First-principles data

revPBE gives VWO5 [#107] a mean density of states in a window of roughly ±0.2 eV centred on EF of 0.333 states/eV per atom.

GFN1-xTB (tight binding) gives ordered Ge0.5Si2.5N4 [#6] (uniaxially strained by -1% along [010]) a calculated band gap of 3.91 eV.

DFT-PBE gives YScAlN3 [#12] (remark: doubtful: it includes the strain energy of another functional's geometry) an enthalpy of formation of -1.61 eV per atom.

SevenNet-l3i5 (machine-learned potential) gives LuYAl2O6 [#155] a mean atomic volume of 10.2 Å^3/atom.

SevenNet-l3i5 (machine-learned potential) gives ScLuTi2O6 [P-3m1] (+2.4% biaxial strain in the (10-10) plane) a mean atomic volume of 12.3 Å^3/atom.

DFT-PBEsol predicts that MgGeZn4O6 [P3m1] has a conduction-band effective mass of 0.23 mₑ.

rev-vdW-DF2 gives K2PdCl4 [#123] (biaxially strained by +1.5% in the (001) plane) (remark: without LO-TO splitting) a highest-frequency Γ mode without LO–TO splitting of 317 cm⁻¹. As measured, unstrained K2PdCl4 (P4/mmm) has a highest zone-centre phonon of 332 cm⁻¹ (powder, far-infrared spectrum).

MACE-MPA-0 (machine-learned potential) predicts that ordered In0.5Ga0.5O [#33] (remark: doubtful: it includes the strain energy of another functional's geometry) has an energy relative to the R3m phase of -43.36 meV per atom.

SCAN gives a 2D form of WMo2S6 a valence band maximum below the vacuum level of 6.07 eV.

PBE+U gives FeZnS3O8 [#5] an a of 13.77 angstrom, a lattice constant b of 5.206 angstrom, a length of lattice vector c of 11.78 angstrom and a conventional unit-cell parameter β of 104.3 degrees.

DFT-r2SCAN gives a 2D form of GaSe an a of 3.768 angstrom, an average nearest-neighbor distance of 2.452 angstrom, a thickness between the outermost atoms of 4.754 angstrom, a minimum distance from Se to its nearest neighbors of 2.464 angstrom and a distance from selenium to the furthest atom in its first coordination sphere of 2.464 angstrom.

DFT-PBE predicts that Ga2AsBi [#160] has a mean atomic volume of 28.5 Å^3/atom.

vdW-DF predicts that ordered Ge0.75Si0.25 [#115] has an elastic modulus C44 of 51.45 GPa, a ν_VRH of 0.196, an empirically estimated Vickers hardness of 6.482 GPa, a vL (polycrystal) of 5.232 km s⁻¹, a speed of sound (shear waves, polycrystal) of 3.217 km s⁻¹ and a Debye temperature ΘD from the average sound velocity of 363.3 K.

DFT-PBEsol gives RuCoNi2Al5 [#25] (at a pressure of 8 GPa) a distance from ruthenium to the furthest atom in its first coordination sphere of 2.834 angstrom and a relative volume change of -5.359 %.

MACE-MPA-0 (machine-learned potential) gives AgCuO4 [#74] (uniaxially strained by +2% along [010]) a strain energy of 1.181 meV per atom and a uniaxial stress σ (positive in tension) of 1.353 GPa.

LDA+U predicts that spinel CuGa2O4 [Fd-3m] has a mean density of states in a window of roughly ±0.4 eV centred on EF of 0.412 states/eV per atom, a spin polarization near EF of -87.95 % and a largest single-site spin moment (m_max) of 0.556 μ_B.

PBE+U gives Ag2Zr2CrF14 [#5] a magnetic moment of 0.21 μB per atom.

DFT-PBEsol predicts that Ag2AuIn [#225] (in the unit cell of Pd2AuIn) has a mean density of states in a window of roughly ±0.2 eV centred on EF of 0.259 states/eV per atom and a mean carrier speed at the Fermi energy of 13.56 10⁵ m/s.

GW (G₀W₀@PBE) gives α-NaOH [#63] a calculated band gap of 5.62 eV.

DFT-PBEsol predicts that Rb6ClBr5 [#12] (biaxially strained by +1% in the (100) plane) has a mean atomic volume of 33.6 Å^3/atom.

rVV10 gives Ca2SnGeF8 [P4mm] (on the lattice of Sr2SnGeF8) a calculated Eg (direct) of 3.886 eV.

PET-OMat-S (machine-learned potential) predicts that RuCuNb2 [P4/mmm] has a bulk modulus of 189 GPa.

GW (G₀W₀@PBE) gives ordered In0.25Ga0.75S [#156] (biaxially strained by +2% in the (0001) plane) a calculated band gap of 1.87 eV.

AM05 gives Hf2ZrTiO8 [Pmm2] (-1.5% uniaxial strain along [100]) a calculated Eg (direct) of 2.430 eV.